formula	symmetry	case	experiment	theory	result
CuCd2AlS4	Cm	-	-	r2SCAN, harmonic	r2SCAN wavenumber of the lowest Γ-point optical phonon (negative when imaginary) 44 cm^-1; frequency of the top phonon branch at Γ at the r2SCAN level, ignoring LO-TO splitting 446 cm^-1; ω_min at cell-doubling q-points (r2SCAN, negative if imaginary) 9 cm^-1; r²SCAN minimum phonon frequency (negative if imaginary, otherwise set to 0) 0 cm^-1; highest phonon frequency calculated with r2SCAN 467 cm^-1; first moment of the normalized r2SCAN phonon density of states 207 cm^-1
ordered InSb0.5As0.5	I-42d	-	-	r2SCAN+rVV10, harmonic	r2SCAN wavenumber of the lowest Γ-point optical phonon (negative when imaginary) 44 cm^-1; frequency of the top phonon branch at Γ at the r2SCAN level, ignoring LO-TO splitting 217 cm^-1; ω_min at cell-doubling q-points (r2SCAN, negative if imaginary) 36 cm^-1; r²SCAN minimum phonon frequency (negative if imaginary, otherwise set to 0) 0 cm^-1; highest phonon frequency calculated with r2SCAN 218 cm^-1; first moment of the normalized r2SCAN phonon density of states 132 cm^-1
LuSnSbO6	P312	-	-	r2SCAN, harmonic	r2SCAN wavenumber of the lowest Γ-point optical phonon (negative when imaginary) 124 cm^-1; frequency of the top phonon branch at Γ at the r2SCAN level, ignoring LO-TO splitting 684 cm^-1; ω_min at cell-doubling q-points (r2SCAN, negative if imaginary) 58 cm^-1; r²SCAN minimum phonon frequency (negative if imaginary, otherwise set to 0) 0 cm^-1; highest phonon frequency calculated with r2SCAN 699 cm^-1; first moment of the normalized r2SCAN phonon density of states 374 cm^-1
ordered InSb0.5P0.5	R3m	-	-	r2SCAN, harmonic	r2SCAN wavenumber of the lowest Γ-point optical phonon (negative when imaginary) 42 cm^-1; frequency of the top phonon branch at Γ at the r2SCAN level, ignoring LO-TO splitting 297 cm^-1; ω_min at cell-doubling q-points (r2SCAN, negative if imaginary) 30 cm^-1; r²SCAN minimum phonon frequency (negative if imaginary, otherwise set to 0) 0 cm^-1; highest phonon frequency calculated with r2SCAN 312 cm^-1; first moment of the normalized r2SCAN phonon density of states 154 cm^-1
CuSb	P63/mmc	-	-	r2SCAN, harmonic	r2SCAN wavenumber of the lowest Γ-point optical phonon (negative when imaginary) 53 cm^-1; frequency of the top phonon branch at Γ at the r2SCAN level, ignoring LO-TO splitting 208 cm^-1; ω_min at cell-doubling q-points (r2SCAN, negative if imaginary) 48 cm^-1; r²SCAN minimum phonon frequency (negative if imaginary, otherwise set to 0) 0 cm^-1; highest phonon frequency calculated with r2SCAN 212 cm^-1; first moment of the normalized r2SCAN phonon density of states 115 cm^-1
Zr2MoIn	P4/mmm	-	-	r2SCAN, harmonic	r2SCAN wavenumber of the lowest Γ-point optical phonon (negative when imaginary) 117 cm^-1; frequency of the top phonon branch at Γ at the r2SCAN level, ignoring LO-TO splitting 226 cm^-1; ω_min at cell-doubling q-points (r2SCAN, negative if imaginary) 42 cm^-1; r²SCAN minimum phonon frequency (negative if imaginary, otherwise set to 0) 0 cm^-1; highest phonon frequency calculated with r2SCAN 229 cm^-1; first moment of the normalized r2SCAN phonon density of states 148 cm^-1
Pd2AsTe	P-6m2	element: Te	-	r2SCAN, harmonic	r2SCAN wavenumber of the lowest Γ-point optical phonon (negative when imaginary) 81 cm^-1; frequency of the top phonon branch at Γ at the r2SCAN level, ignoring LO-TO splitting 185 cm^-1; ω_min at cell-doubling q-points (r2SCAN, negative if imaginary) 30 cm^-1; r²SCAN minimum phonon frequency (negative if imaginary, otherwise set to 0) 0 cm^-1; highest phonon frequency calculated with r2SCAN 200 cm^-1; first moment of the normalized r2SCAN phonon density of states 110 cm^-1
spinel cadmium chromite	Fd-3m	-	highest zone-centre phonon 647 cm⁻¹ (cubic spinel, single crystal, 290 K, Raman scattering)	harmonic phonons (r2SCAN, with PBEsol+U's Born charges)	r2SCAN wavenumber of the lowest Γ-point optical phonon (negative when imaginary) 130 cm^-1; frequency of the top phonon branch at Γ at the r2SCAN level, ignoring LO-TO splitting 691 cm^-1; ω_min at cell-doubling q-points (r2SCAN, negative if imaginary) 77 cm^-1; r²SCAN minimum phonon frequency (negative if imaginary, otherwise set to 0) 0 cm^-1; highest phonon frequency calculated with r2SCAN 691 cm^-1; first moment of the normalized r2SCAN phonon density of states 382 cm^-1
V2AlB6	P6/mmm	-	-	r2SCAN, harmonic	r2SCAN wavenumber of the lowest Γ-point optical phonon (negative when imaginary) 166 cm^-1; frequency of the top phonon branch at Γ at the r2SCAN level, ignoring LO-TO splitting 940 cm^-1; ω_min at cell-doubling q-points (r2SCAN, negative if imaginary) 72 cm^-1; highest phonon frequency calculated with r2SCAN 983 cm^-1; first moment of the normalized r2SCAN phonon density of states 534 cm^-1; edge wavenumber ratio ν_high/ν_low for the first gap in the r2SCAN lattice vibration spectrum (1 in the absence of a gap) 1
K2CdSnO4	C2	-	-	r2SCAN, harmonic	r2SCAN wavenumber of the lowest Γ-point optical phonon (negative when imaginary) 103 cm^-1; frequency of the top phonon branch at Γ at the r2SCAN level, ignoring LO-TO splitting 664 cm^-1; ω_min at cell-doubling q-points (r2SCAN, negative if imaginary) 17 cm^-1; r²SCAN minimum phonon frequency (negative if imaginary, otherwise set to 0) 0 cm^-1; highest phonon frequency calculated with r2SCAN 688 cm^-1; first moment of the normalized r2SCAN phonon density of states 258 cm^-1
Li2Ni3F8	C2/m	-	-	harmonic phonons (r2SCAN, with PBEsol+U's Born charges)	r2SCAN wavenumber of the lowest Γ-point optical phonon (negative when imaginary) 113 cm^-1; frequency of the top phonon branch at Γ at the r2SCAN level, ignoring LO-TO splitting 465 cm^-1; ω_min at cell-doubling q-points (r2SCAN, negative if imaginary) 42 cm^-1; r²SCAN minimum phonon frequency (negative if imaginary, otherwise set to 0) 0 cm^-1; highest phonon frequency calculated with r2SCAN 576 cm^-1; first moment of the normalized r2SCAN phonon density of states 304 cm^-1
Ba4Zr3O10	I4/mmm	-	-	r2SCAN, harmonic	r2SCAN wavenumber of the lowest Γ-point optical phonon (negative when imaginary) 56 cm^-1; frequency of the top phonon branch at Γ at the r2SCAN level, ignoring LO-TO splitting 697 cm^-1; ω_min at cell-doubling q-points (r2SCAN, negative if imaginary) 29 cm^-1; r²SCAN minimum phonon frequency (negative if imaginary, otherwise set to 0) 0 cm^-1; highest phonon frequency calculated with r2SCAN 790 cm^-1; first moment of the normalized r2SCAN phonon density of states 268 cm^-1
Zn2NCl	Pna21	-	-	r2SCAN, harmonic	r2SCAN wavenumber of the lowest Γ-point optical phonon (negative when imaginary) -9 cm^-1; frequency of the top phonon branch at Γ at the r2SCAN level, ignoring LO-TO splitting 726 cm^-1; ω_min at cell-doubling q-points (r2SCAN, negative if imaginary) 15 cm^-1; highest phonon frequency calculated with r2SCAN 765 cm^-1
Tl2BaO2	R-3m	-	-	r2SCAN+rVV10, harmonic	r2SCAN wavenumber of the lowest Γ-point optical phonon (negative when imaginary) 34 cm^-1; frequency of the top phonon branch at Γ at the r2SCAN level, ignoring LO-TO splitting 401 cm^-1; ω_min at cell-doubling q-points (r2SCAN, negative if imaginary) 20 cm^-1; r²SCAN minimum phonon frequency (negative if imaginary, otherwise set to 0) 0 cm^-1; highest phonon frequency calculated with r2SCAN 409 cm^-1; first moment of the normalized r2SCAN phonon density of states 141 cm^-1
low cristobalite (silica)	-	-	highest zone-centre phonon 1196 cm⁻¹ (powder, infrared spectroscopy)	r2SCAN, harmonic	r2SCAN wavenumber of the lowest Γ-point optical phonon (negative when imaginary) 48 cm^-1; frequency of the top phonon branch at Γ at the r2SCAN level, ignoring LO-TO splitting 1199 cm^-1; ω_min at cell-doubling q-points (r2SCAN, negative if imaginary) 40 cm^-1; r²SCAN minimum phonon frequency (negative if imaginary, otherwise set to 0) 0 cm^-1; highest phonon frequency calculated with r2SCAN 1247 cm^-1; first moment of the normalized r2SCAN phonon density of states 566 cm^-1
ScTiRu2	Fm-3m	-	-	r2SCAN, harmonic	r2SCAN wavenumber of the lowest Γ-point optical phonon (negative when imaginary) 193 cm^-1; frequency of the top phonon branch at Γ at the r2SCAN level, ignoring LO-TO splitting 285 cm^-1; ω_min at cell-doubling q-points (r2SCAN, negative if imaginary) 139 cm^-1; r²SCAN minimum phonon frequency (negative if imaginary, otherwise set to 0) 0 cm^-1; highest phonon frequency calculated with r2SCAN 346 cm^-1; first moment of the normalized r2SCAN phonon density of states 199 cm^-1
TaMoTe4	Pmn21	-	-	r2SCAN+rVV10, harmonic	r2SCAN wavenumber of the lowest Γ-point optical phonon (negative when imaginary) 11 cm^-1; frequency of the top phonon branch at Γ at the r2SCAN level, ignoring LO-TO splitting 257 cm^-1; ω_min at cell-doubling q-points (r2SCAN, negative if imaginary) 7 cm^-1; r²SCAN minimum phonon frequency (negative if imaginary, otherwise set to 0) 0 cm^-1; highest phonon frequency calculated with r2SCAN 257 cm^-1; first moment of the normalized r2SCAN phonon density of states 137 cm^-1
Ca2Ga2S5	Pbca	-	-	r2SCAN, harmonic	r2SCAN wavenumber of the lowest Γ-point optical phonon (negative when imaginary) 36 cm^-1; frequency of the top phonon branch at Γ at the r2SCAN level, ignoring LO-TO splitting 397 cm^-1; ω_min at cell-doubling q-points (r2SCAN, negative if imaginary) 29 cm^-1; r²SCAN minimum phonon frequency (negative if imaginary, otherwise set to 0) 0 cm^-1; highest phonon frequency calculated with r2SCAN 407 cm^-1; first moment of the normalized r2SCAN phonon density of states 208 cm^-1
LaAgOTe	P4/nmm	element: Ag	-	r2SCAN, harmonic	r2SCAN wavenumber of the lowest Γ-point optical phonon (negative when imaginary) 47 cm^-1; frequency of the top phonon branch at Γ at the r2SCAN level, ignoring LO-TO splitting 406 cm^-1; ω_min at cell-doubling q-points (r2SCAN, negative if imaginary) 31 cm^-1; r²SCAN minimum phonon frequency (negative if imaginary, otherwise set to 0) 0 cm^-1; highest phonon frequency calculated with r2SCAN 498 cm^-1; first moment of the normalized r2SCAN phonon density of states 160 cm^-1
ordered Hf0.2Zr0.8C	I4/mmm	element: C	-	r2SCAN, harmonic	r2SCAN wavenumber of the lowest Γ-point optical phonon (negative when imaginary) 110 cm^-1; frequency of the top phonon branch at Γ at the r2SCAN level, ignoring LO-TO splitting 600 cm^-1; ω_min at cell-doubling q-points (r2SCAN, negative if imaginary) 59 cm^-1; r²SCAN minimum phonon frequency (negative if imaginary, otherwise set to 0) 0 cm^-1; highest phonon frequency calculated with r2SCAN 680 cm^-1; first moment of the normalized r2SCAN phonon density of states 368 cm^-1
A15 Mo3Ir	-	-	-	r2SCAN, harmonic	r2SCAN wavenumber of the lowest Γ-point optical phonon (negative when imaginary) 88 cm^-1; frequency of the top phonon branch at Γ at the r2SCAN level, ignoring LO-TO splitting 262 cm^-1; ω_min at cell-doubling q-points (r2SCAN, negative if imaginary) -47 cm^-1; r²SCAN minimum phonon frequency (negative if imaginary, otherwise set to 0) -47 cm^-1; highest phonon frequency calculated with r2SCAN 272 cm^-1
Y3Se2S2	C2/m	-	-	r2SCAN, harmonic	r2SCAN wavenumber of the lowest Γ-point optical phonon (negative when imaginary) 89 cm^-1; frequency of the top phonon branch at Γ at the r2SCAN level, ignoring LO-TO splitting 295 cm^-1; ω_min at cell-doubling q-points (r2SCAN, negative if imaginary) 41 cm^-1; r²SCAN minimum phonon frequency (negative if imaginary, otherwise set to 0) 0 cm^-1; highest phonon frequency calculated with r2SCAN 295 cm^-1; first moment of the normalized r2SCAN phonon density of states 171 cm^-1
Y2HfO5	Cmcm	-	-	r2SCAN, harmonic	r2SCAN wavenumber of the lowest Γ-point optical phonon (negative when imaginary) 74 cm^-1; frequency of the top phonon branch at Γ at the r2SCAN level, ignoring LO-TO splitting 715 cm^-1; ω_min at cell-doubling q-points (r2SCAN, negative if imaginary) 33 cm^-1; r²SCAN minimum phonon frequency (negative if imaginary, otherwise set to 0) 0 cm^-1; highest phonon frequency calculated with r2SCAN 771 cm^-1; first moment of the normalized r2SCAN phonon density of states 334 cm^-1
Cd2ZnTe2Se	Cmc21	-	-	r2SCAN+rVV10, harmonic	r2SCAN wavenumber of the lowest Γ-point optical phonon (negative when imaginary) 32 cm^-1; frequency of the top phonon branch at Γ at the r2SCAN level, ignoring LO-TO splitting 211 cm^-1; ω_min at cell-doubling q-points (r2SCAN, negative if imaginary) 27 cm^-1; r²SCAN minimum phonon frequency (negative if imaginary, otherwise set to 0) 0 cm^-1; highest phonon frequency calculated with r2SCAN 223 cm^-1; first moment of the normalized r2SCAN phonon density of states 117 cm^-1